Simulation summary

Ca2 Ge2 Ni1 Rh1 (space group P-4m2, no. 115); r²SCAN; phonon-limited basal-plane resistivity at 300 K: 42.05 μΩ·cm; phonon-limited resistivity along the c axis at 300 K: 62.51 μΩ·cm; electron-phonon interaction constant lambda: 0.547; electronic mean free path at T = 300 K: 3.418 nm
Al1 In1 Zr2 (space group P4/mmm, no. 123); HISS; Debye temperature derived from elastic moduli: 376.6 K
O9 Pb4 Ta2 (space group P6<sub>3</sub>/m, no. 176); MACE-MPA-0 (machine-learned potential) (remark: without LO-TO splitting); ω<sub>max</sub>(Γ): 742 cm-1
Ga1 In2 P1 Sb2 (space group P-4m2, no. 115); SOGGA11; cell volume per atom: 30.2 Å³ per atom
Cu1 Ni1 Si2 Zr1 (space group I-4m2, no. 119); HSE; DOS near E<sub>F</sub> (about ±0.2 eV): 0.197 states/eV per atom; Voigt–Reuss–Hill shear modulus: 95.06 GPa; Young's modulus (Voigt–Reuss–Hill average): 240.3 GPa; single-crystal elastic constant C11: 266.2 GPa; single-crystal elastic constant C12: 108.6 GPa; single-crystal elastic constant C13: 123.4 GPa
Br5 Cd2 Cl1 Sr1 (space group Cm, no. 8); r²SCAN; CBM effective mass: 0.40 m0
B3 Ga1 In1 P5 (space group Cm, no. 8); MACE-MPA-0 (machine-learned potential); bulk elastic modulus: 94 GPa
Al1 Ni1 Pd1 Ti1 (space group F-43m, no. 216); r²SCAN; frequency of the lowest Γ-point optical mode (negative values denote imaginary frequencies): 86.13 cm-1
Ir1 Ni1 Zn1 Zr1 (space group F-43m, no. 216); SevenNet-l3i5 (machine-learned potential); cell volume per atom: 15.4 Å³ per atom
O6 Pb1 Ru1 Te1 (space group P312, no. 149); CAM-B3LYP; computed VBM–CBM gap: 5.14 eV
Co2 In2 Sr1 (space group I4/mmm, no. 139); PET-OMat-S (machine-learned potential); cell volume per atom: 21.0 Å³ per atom
Ir1 Ta1 (space group I4<sub>1</sub>/amd, no. 141); PET-OMAD-S (machine-learned potential); single-crystal elastic constant C44: 126.4 GPa; Hill-averaged Poisson ratio: 0.338; polycrystalline longitudinal elastic wave velocity v<sub>l</sub>: 4.593 km/s; transverse acoustic velocity v<sub>T</sub> in polycrystalline form: 2.270 km/s; Debye temperature derived from elastic moduli: 302.9 K
Gd2 O7 Si2 (space group C2/m, no. 12), at a pressure of 10 GPa; BEEF-vdW; net spin moment: 1.27 μ_B/atom
Fe1 Ni1 Pt2 (space group P4/mmm, no. 123), (001) biaxial strain, ε = +1%; r2SCAN+rVV10; DOS near E<sub>F</sub> (about ±0.2 eV): 0.601 states/eV per atom; mean Fermi speed: 4.212 10⁵ m/s; near-E<sub>F</sub> spin polarization: -56.17 %; largest single-site spin moment (m<sub>max</sub>): 3.452 μB
1T-ZrS2 (space group P-3m1); HSE06+D3(BJ); computed VBM–CBM gap: 1.66 eV [lab value: band gap 1.78 eV (single crystal, optical absorption)]
Hf1 Mo2 N2 (space group Immm, no. 71); HSE; computed VBM–CBM gap: 0.00 eV
Au2 Ca1 Pt1 (space group P4/mmm, no. 123); BLYP; resistivity–mean free path product in the basal plane: 17.21 10⁻¹⁶ Ω m²; bulk resistivity × MFP, c direction: 24.88 10⁻¹⁶ Ω m²
C1 Ga1 Nb1 Sc2 (space group P4/mmm, no. 123); RPA@r2SCAN; E<sub>f</sub>: -0.56 eV atom⁻¹
β-Nb2N (space group P-31m); GGA-PBEsol; DOS near E<sub>F</sub> (about ±0.4 eV): 0.431 states/eV per atom
I1 Mg1 O6 Tl1 (space group P312, no. 149); HSE; computed VBM–CBM gap: 2.03 eV
CoSn2 (space group I4/mcm), +1.2% uniaxial strain along [100]; LDA+SOC; DOS near E<sub>F</sub> (about ±0.2 eV): 0.506 states/eV per atom
BaAg2Br8 (space group I422), +2% uniaxial strain along [110], other dimensions held; r²SCAN (remark: doubtful: it relaxed to a cell whose proportions differ from the given one's by over 8%); frequency of the lowest Γ-point optical mode (negative values denote imaginary frequencies): 29.89 cm-1
half-Heusler YPdSb, (001) biaxial strain, ε = -3.6%; MS1; cell volume per atom: 22.5 Å³ per atom
As1 La1 Ru2 Si1 (space group I4mm, no. 107); r2SCAN+SOC; computed VBM–CBM gap: 0.00 eV